Crystal & Space group & Functional & Remark & Heat of formation [eV atom⁻¹] & observed \\
\hline
Ta$_2$NbHf$_2$C$_5$ & #44 & PBEsol & - & -0.81 & - \\
PdAu2Ag & P2/m & PET-OMAD-S (machine-learned potential) & - & -0.07 & - \\
bismuth telluride (Bi$_2$Te$_3$) & #166 & PBE+D3(BJ) & - & -0.23 & formation enthalpy = -77.4 kJ/mol (298 K) \\
In$_2$Sc$_3$N$_5$ & #12 & LDA & doubtful: it includes the strain energy of another functional's geometry & -1.34 & - \\
tetragonal SrHfO3 & I4/mcm & rSCAN & - & -3.76 & SrHfO3 (Pnma): formation enthalpy = -1784 kJ/mol (298 K, Kubaschewski's thermochemical tables) \\
Hg$_2$Zn$_2$S$_3$Se & #25 & PET-MAD-S 1.6 (machine-learned potential) & - & -0.59 & - \\
Mn3Ge & P63/mmc & PET-OMat-S (machine-learned potential) & - & -0.10 & - \\
stishovite (SiO2) & P42/mnm & SevenNet-l3i5+D3(BJ) (machine-learned potential) & - & -2.73 & formation enthalpy = -874.4 kJ/mol (stishovite, 298 K) \\